Simulation summary

YRh₄Ge₆ (space group I4̄2m, No. 121) was studied in r2SCAN, where its volume equals 17 Å³/atom.
Within r2SCAN, NaNiC2 (space group Amm2) (remark: with most of the surface rearranged) is found to have a mean surface energy of the equilibrium shape of 0.82 J/m², a share of the equilibrium shape on its main form of face of 39 %, a flatness of the equilibrium shape of 1.15, an elongation of the equilibrium shape of 1.45, a sphericity of the equilibrium shape of 0.93 and a formation energy of a 5 nm particle of 0.397 eV per atom.
As measured, YTiO3 (Pnma) has a bulk modulus of 163 GPa (GdFeO3-type perovskite, isothermal, from high-pressure compression). Within r2SCAN, perovskite YTiO₃ is found to have a bulk modulus of 194 GPa.
Sr₁₆Rh₈Ta₇SbO₄₈ (1 0 0) (space group I4/m, No. 87) was studied in r2SCAN, where its surface energy equals 1.5 J/m2.
The (100) surface of Ta4GaB (space group P4/mcc) was studied in r2SCAN, where its work function equals 4.4 eV.
Rh₁₈Zn₁₀SiB₈ (space group P4/mbm, No. 127) was studied in r2SCAN, where its shear modulus equals 88 GPa and its Young's modulus equals 232 GPa.
Within r2SCAN, AgPb₁₆Zr₁₂Ti₃O₄₈ (space group P1, No. 1) (remark: the magnetic order is undecided) is found to have a net magnetic moment of 0.0 μB/atom.
Experimentally, K(HF)(H2PO4) (P21/c) has a volume of 11.34 Å³/atom (150 K, diffraction). Within r2SCAN, K(HF)(H₂PO₄) (space group P2₁/c, No. 14) is found to have a volume of 12 Å³/atom.
Within GW (G0W0 from HSE06), Mg₈Hg₇SnO₁₆ (space group C2/m, No. 12) (start: HSE06) is found to have a calculated band gap of 1.1 eV.
Ta₂WSn (2 1 1) (space group P4₂/mmc, No. 131) was studied in r2SCAN, where its work function equals 4.1 eV.
Within r2SCAN, La₄TeS₃ (space group R3̄m, No. 166) is found to have a density of 5.87 g/cm³, an energy above competing phases of 12 meV/atom, a cohesive energy of 5.63 eV/atom and a states at Fermi level of 0.44 per eV per atom.
Zr₂SeS₂ (space group C2/m, No. 12) was studied in r²SCAN+rVV10, where its elongation of the equilibrium shape equals 1.01, its flatness of the equilibrium shape equals 1.169, its share of the equilibrium shape on its main form of face equals 50 %, its mean surface energy of the equilibrium shape equals 0.74 J/m², its formation energy of a 5 nm particle equals -1.649 eV per atom and its sphericity of the equilibrium shape equals 0.87.
PdSn₂ (space group Pnnm, No. 58) was studied in r2SCAN, where its net magnetic moment equals 0.0 μB/atom.
LuSiB (101̄2) (space group P6̄m2, No. 187) was studied in PBEsol, where its surface energy equals 1.9 J/m2.
Ti₄C₃Bi (space group R3̄m, No. 166) was studied in r2SCAN, where its formation energy equals -0.8 eV/atom.
Within r²SCAN+rVV10, Zr₃TiO (space group Pm3̄m, No. 221) is found to have a shear modulus of 77 GPa and a Young's modulus of 195 GPa.